Simulation summary

crystal, symmetry, case, theory, remark, result, measured
InAl2PAs2, P3m1, -, DFT (PBEsol), -, "minimum optical phonon frequency ω_min at the Γ point (imaginary modes negative) 46.97 cm⁻¹; average lattice thermal conductivity at room temperature 17.64 W m⁻¹ K⁻¹; κ_lat ⊥ c at room temperature 20.57 W m⁻¹ K⁻¹; κ_L along the c axis at room temperature 11.78 W m⁻¹ K⁻¹; mean phonon thermal conductivity κ_ph at room temperature, excluding phonon-isotope scattering 17.66 W m⁻¹ K⁻¹", -
Fe6Co4NiPd, "C2/m, #12", -, DFT (PBEsol), without LO-TO splitting, maximum zone-center phonon frequency (no LO-TO splitting) 319 cm⁻¹, -
Li2HfZn3, P4/mmm, -, r2SCAN meta-GGA, -, cell volume per atom 15.4 A^3/atom, -
Mo3Ni, "Pm-3n, #223", -, DFT (PBEsol), -, formation enthalpy 0.02 eV/atom, -
RbO2Cl, C2/c, -, HSE06 hybrid DFT, -, formation enthalpy -0.65 eV/atom, -
defect chalcopyrite CdIn2Te4, -, -, DD-r2SCANH, -, calculated VBM–CBM gap 1.85 eV, band gap 1.15 eV (indirect)
MgZnSSe, R3m, -1.6% biaxial strain in the (10-10) plane, DFT-LDA, -, cell volume per atom 22.0 A^3/atom, -
SrCa2F6, "P-31m, #162", "(0001) plane strained biaxially by +1.6%, remaining dimensions unchanged", HISS, without LO-TO splitting, maximum zone-center phonon frequency (no LO-TO splitting) 372 cm⁻¹, -
Mg2AgGaSe4, "I-42m, #121", +3.38% shear deformation between [100] and [001], r2SCAN meta-GGA, without LO-TO splitting, maximum zone-center phonon frequency (no LO-TO splitting) 282 cm⁻¹, -
BaBi2O4, "Cmcm, #63", -, GW (G0W0 from r2SCAN), -, calculated VBM–CBM gap 1.67 eV, -
RbAg2YCl6, R-3, -, r2SCAN meta-GGA, -, average electron effective mass 0.52 m0, -
Ti3MoNi2, "P4/mmm, #123", -, r2SCAN+rVV10, -, N(E) within ~0.2 eV of E_F 1.067 states/eV per atom, -
CaPtAs2O8, "C2/m, #12", "(001) plane strained biaxially by +2%, remaining dimensions unchanged", DFT (PBEsol), -, calculated smallest valence-to-conduction band gap at the same k-point 1.550 eV, -
Mg3NbIr4, "P4/mmm, #123", -, r2SCAN meta-GGA, -, e-ph resistivity at room temperature (I ∥ ab) 6.121 micro-ohm cm; c-axis electron-phonon resistivity at room temperature 3.647 micro-ohm cm; λ_e-ph 0.132; electronic mean free path ℓ at room temperature 33.33 nm, -
Ta2MoSi6, "C222, #21", -, DFT-LDA, -, cell volume per atom 13.7 A^3/atom, -
W2SeSTe2, "Pm, #6", -, rVV10, -, harmonic mean of the directional hole effective masses 0.802 m0; G_Hill 29.69 GPa; modulus of elasticity (Hill average) 73.47 GPa; ω_max(Γ) of the simulation cell 353.3 cm⁻¹; WSTe–WSeTe mixing energy (R3m endmembers as reference) -2.752 meV/atom; Poisson's ratio (Voigt–Reuss–Hill average) 0.237, -
FePd, "I4_1/amd, #141", under biaxial strain of +0.5% in the (001) plane, HSE06 hybrid DFT, -, net magnetization 1.84 μB/atom, "unstrained Fe0.5Pd0.5 (alloy, Fm-3m): saturation moment per atom 1.586 μB"
Cs4KCuO2Se, "P4/mmm, #123", -, MACE-MPA-0+D3(BJ) (machine-learned potential), -, G_Hill 10.57 GPa; modulus of elasticity (Hill average) 27.67 GPa; single-crystal elastic constant C11 43.08 GPa; single-crystal elastic constant C12 10.86 GPa; single-crystal elastic constant C13 13.36 GPa; single-crystal elastic constant C33 59.18 GPa, -
CaSc2Ir3, "P4/mmm, #123", -, r2SCAN meta-GGA, -, formation enthalpy -0.82 eV/atom, -
ScGe, Cmcm, -, WC, -, cell volume per atom 18.7 A^3/atom, -
MgFeF6, "R-3, #148", under biaxial strain of +0.8% in the (0001) plane, DFT (PBEsol), without LO-TO splitting, maximum zone-center phonon frequency (no LO-TO splitting) 614 cm⁻¹, -
ordered Mg0.5Cd0.5O, "I-42d, #122", -, mBJ, doubtful, harmonic mean of the directional hole effective masses 2.355 m0, -
NaZnSb, "P6_3/mmc, #194", -, PET-MAD-S 1.6 (machine-learned potential), -, cell volume per atom 25.8 A^3/atom, NaZnSb (P4/nmm): volume 24.61 Å³/atom (diffraction)
Pt2Te2Cl3F, "P1, #1", -, rVV10, -, bulk modulus B 26 GPa, -